Computed values

compound; symmetry; case; experiment; method; result
BiSe6Sn5; P21/m; -; -; rev-vdW-DF2; "density 6.50 g/cm³; energy above competing phases 39 meV/atom; states at Fermi level 0.25 per eV per atom"
NaSiB3; R-3m; interstitial H; -; the study of a defect in DD-RSH-CAM (with r²SCAN+rVV10's lattice and size correction); "defect's donor level by DD-RSH-CAM, below the conduction-band bottom 1.48 eV; defect's acceptor level by DD-RSH-CAM, above the valence-band top 2.14 eV; defect's deepest level by DD-RSH-CAM, from the nearer band edge 1.48 eV; formation energy of interstitial H⁺ at the valence-band top, from H2 gas, by DD-RSH-CAM 0.55 eV"
CsBiTe2; C2/c; (22-1) surface; -; r²SCAN+rVV10; surface energy 0.23 J/m2
OSb3Y4; C2/m; -; -; r²SCAN; net moment 0.00 μB/atom
N3TaTh; R3c; -; -; r²SCAN; bulk modulus 208 GPa
Ca2CsH2N; P-3m1; -; -; r²SCAN+rVV10; energy of formation -0.69 eV/atom
BiO2; Pbcn; -; -; r²SCAN; energy of formation -1.10 eV/atom
Cd2As2Te; P2221; neutral Cd vacancy; -; r²SCAN; change of the net moment by a vacancy 0.00 μB
K3HI2; Pnma; -; -; r²SCAN+rVV10; volume 36.4 Å³/atom
Ca12Ga8Al3Si12AsN36; P1; B on Si's site; -; the study of a defect (r²SCAN, against HSE06's band edges); dopant's formation energy in mid-gap 1.30 eV
CaNd3O12Ru4; Pm; (11-1) face; -; r²SCAN; surface energy 1.57 J/m2
ILa3O6Th; Cmcm; -; -; r²SCAN; "shear modulus 31 GPa; Young's modulus 80 GPa"
GeOs2Ti; Fm-3m; -; -; HSE; "calculated least direct gap 0.75 eV; calculated band gap with spin-orbit coupling 0.52 eV; density 14.92 g/cm³; energy above competing phases -58 meV/atom"
GaLiMgSe4Sr; I-4; -; -; HSE; calculated band gap 3.41 eV
Co2Fe3Ge3; Cmcm; -; -; r²SCAN; net moment 0.00 μB/atom
Cr3Fe2O12; R-3; -; -; r²SCAN+U+rVV10; density 3.09 g/cm³
Ga2Se4Sr; Fddd; -; -; HSE; calculated least direct gap 3.07 eV
NbO4Tl3; Pmn21; -; -; HSE; "calculated least direct gap 3.67 eV; density 6.97 g/cm³"
Rh7Ru5; R-3m; -; -; r²SCAN; "density 12.43 g/cm³; energy above competing phases 21 meV/atom; cohesive energy 5.78 eV/atom; states at Fermi level 1.09 per eV per atom"
BiInSn6Te8; P42/mmc; -; -; r²SCAN; bulk modulus 44 GPa
AgInO6Si2; C2/c; B replacing Si (B_{Si}); -; r²SCAN, against HSE06's band edges; "dopant acceptor level above the valence-band top 1.73 eV; defect's deepest level, from the nearer band edge 1.73 eV"
Li7Hf14N18; C2/m; -; -; r²SCAN; bulk modulus 203 GPa
MnPSc; P4/nmm; -; -; r²SCAN; "density 4.70 g/cm³; energy above competing phases 54 meV/atom; cohesive energy 4.62 eV/atom; states at Fermi level 0.33 per eV per atom"
HfNO3Rb2Y; Cmce; -; -; r²SCAN+rVV10; net moment 0.00 μB/atom
AlBeN5Si2Zn; P1; -; -; r²SCAN; calculated least direct gap 5.02 eV
AsCa2O24S6Sn; R3; -; -; r²SCANh; volume 14.4 Å³/atom
O3Pb2; P21/c; -; -; DD-r²SCANH with spin-orbit coupling; excess of the least direct gap over the band gap by DD-r2SCANH 0.16 eV
PbSb2O6-type SrSb2O6; P-31m; -; band gap 5.0 eV (powder, optical); HSE; calculated band gap 4.88 eV
O2SnZr2; I4/mmm; -; -; GGA-PBEsol; calculated band gap 0.00 eV
ZnBe4Se4S; P21; (001) surface; -; r²SCAN+rVV10; ionization energy 6.33 eV
AgCaPd6; P4/mmm; (114) face; -; r²SCAN; work function 4.31 eV
CuKSe3Zr; Cmcm; -; band gap 0.9 eV (powder, diffuse reflectance); HSE; "calculated least direct gap 1.04 eV; calculated band gap with spin-orbit coupling 0.98 eV; density 4.85 g/cm³; energy above competing phases -47 meV/atom"